First-principles data

Task: estimate the revPBE result for rock-salt indium mononitride.
Answer: computed bandgap 0.00 eV
When InN (P63mc) is measured, the band gap is 0.7 eV (photoluminescence).

Q: What does vdW-DF-C09 give for a sheet of In5GaTe3Se3 in Cm (1 layer)?
A: The computed bandgap is 1.52 eV.

Q: What does HSEsol give for InGaPAs in Cm?
A: The computed bandgap is 0.62 eV.

Q: What does r²SCAN+D3(BJ) give for an atomically thin sheet of Sn2GeSe6 in C2/m (2 layers)?
A: The computed bandgap is 0.58 eV.

Task: estimate the DFT-LDA result for BST 50/50 (BaSrTi2O6) in Fm-3m.
Answer: computed bandgap 1.64 eV
Measurements on Ba0.5Sr0.5TiO3 (alloy, Pm-3m) find an optical gap of 3.96 eV (film).

Q: What does rVV10+SOC give for rock-salt lead monoselenide (remark: doubtful: the gap is so narrow that the bands may be crossed or inverted)?
A: The computed bandgap is 0.12 eV.
In experiments on PbSe (Fm-3m), the band gap is 0.26 eV (rocksalt, direct).

Task: estimate the MS2 result for a (110)-oriented NaCl-type hafnium(IV) carbide surface (9.7 Å film).
Answer: computed bandgap 0.00 eV

Q: What does GGA-PBE give for a (110)-oriented RuRhAgAl surface in F-43m (8.7 Å film)?
A: The computed bandgap is 0.00 eV.

Q: What does GGA-PBEsol give for a (10-10) slab of AuCuSn2 (about 7 Å thick, with Ge for the outermost Sn)?
A: The computed bandgap is 0.00 eV.

Q: What does HSE06@PBE give for an atomically thin sheet of LiPO2H2 in C2/m (2 layers)?
A: The computed bandgap is 6.78 eV.

Task: estimate the HSE result for the (010) surface of chalcostibite CuSbS2 in Pnma (9.6 Å film).
Answer: computed bandgap 1.47 eV
Experiment gives CuSbS2 (Pnma) an optical gap of 1.5 eV (surface oxidised to antimony oxide, optical measurements).

Task: estimate the r²SCANh result for PdSeS in Pca21.
Answer: computed bandgap 1.40 eV
Experiment gives PdSeS (PdS2 type) a band gap of 0.65 eV.

Q: What does HSE06@PBE give for a (11-20)-oriented WZ gallium monoarsenide surface (6.0 Å film)?
A: The computed bandgap is 1.43 eV.
As measured, GaAs (phase not stated) has a band gap of 1.5 eV (p-type, from I-V curves on (110) surface, scanning tunneling spectroscopy).

Task: estimate the r²SCAN result for ilmenite sodium metaantimonate in R-3.
Answer: computed bandgap 3.56 eV
In the lab, it shows a band gap of 3.6 eV (ilmenite).

Task: estimate the DFT-LDA result for Mg2ZnCdCl8 in P-1.
Answer: computed bandgap 3.88 eV

Q: What does GGA-PBEsol give for a (010)-oriented PtNiSi2 surface in Pmc2_1 (5.8 Å film)?
A: The computed bandgap is 0.00 eV.

Q: What does vdW-DF-C09 give for a (100)-oriented PtNiGe surface in Pmmn (5.6 Å film)?
A: The computed bandgap is 0.00 eV.

Task: estimate the r²SCAN+rVV10 result for orthorhombic germanium(II) selenide.
Answer: computed bandgap 0.98 eV
When it is measured, the band gap is 1.13 eV (single crystal, room-temperature absorption).

Q: What does GGA-PBE give for a (100)-oriented GeSc2SeTe3 surface in Imm2 (8.7 Å film)?
A: The computed bandgap is 0.51 eV.

Q: What does r²SCAN give for Fe2HfO4 in Fd-3m?
A: The computed bandgap is 0.00 eV.

Q: What does HSE06@PBE give for a (010)-oriented GaAl2P2As surface in Imm2 (5.9 Å film)?
A: The computed bandgap is 0.96 eV.

Q: What does PBE+D3(BJ) give for an atomically thin sheet of beta-gallium monosulfide (3 layers)?
A: The computed bandgap is 1.86 eV.
When GaS (2H hexagonal, P63/mmc) is measured, the band gap is 2.7 eV (few layers, 5 layers, spectroscopic imaging ellipsometry).

Task: estimate the GGA-PBEsol result for a (001)-oriented surface of paratellurite (tellurium(IV) oxide) (5.6 Å film).
Answer: computed bandgap 1.05 eV
Experiment gives bulk TeO2 (P41212) an optical gap of 3.5 eV.

Task: estimate the PBE0 result for ordered Cd0.25Zn0.75O in Amm2.
Answer: computed bandgap 2.55 eV
Experiment gives Cd0.25Zn0.75O (alloy, P63mc) a band gap of 2.46 eV (film, near-band-edge luminescence).